According to DFT (PBEsol), CuAsTe [Pmn21] has a density of states N(E) averaged over approximately E_F ± 0.2 eV of 0.400 states/eV per atom, a Voigt–Reuss–Hill shear modulus of 23.09 GPa, a Young's modulus (Voigt–Reuss–Hill average) of 63.15 GPa, an isotropically averaged Drude plasma energy of 4.447 eV, an orientation-averaged ρλ product of 16.59 10⁻¹⁶ Ω m² and a Voigt-Reuss-Hill Poisson ratio ν_VRH of 0.368.
Experimentally, PbZrO3 (Pbam) at ambient pressure has a volume of 14.27 Å³/atom (100 K, diffraction). According to BLYP, PbZrO3 [P21/m] (at 12 GPa) has a V/N of 13.6 Å³ per atom.
As measured, Cu (Fm-3m) has a longitudinal speed of sound of 4.76 km/s (polycrystal, 295 K) and a transverse speed of sound of 2.26 km/s (293 K, isotropic solid). As measured, Cu (fcc, Fm-3m) has a Poisson's ratio of 0.35 (293 K). As measured, Cu (phase not stated) has a Debye temperature of 343 K (low temperature limit). At the PET-OMAD-S (machine-learned potential) level, hcp copper shows a C44 of 46.18 GPa, a Voigt-Reuss-Hill Poisson ratio ν_VRH of 0.343, a longitudinal wave speed c_L in a polycrystal of 4.879 km/s, an isotropic aggregate V_S of 2.386 km/s and a Debye temperature from elastic wave velocities of 355.2 K.
At the PET-OMat-S (machine-learned potential) level, InBiO4 [C2/c] shows a lowest ω_opt(Γ) (< 0 if imaginary) of 83.73 cm^-1.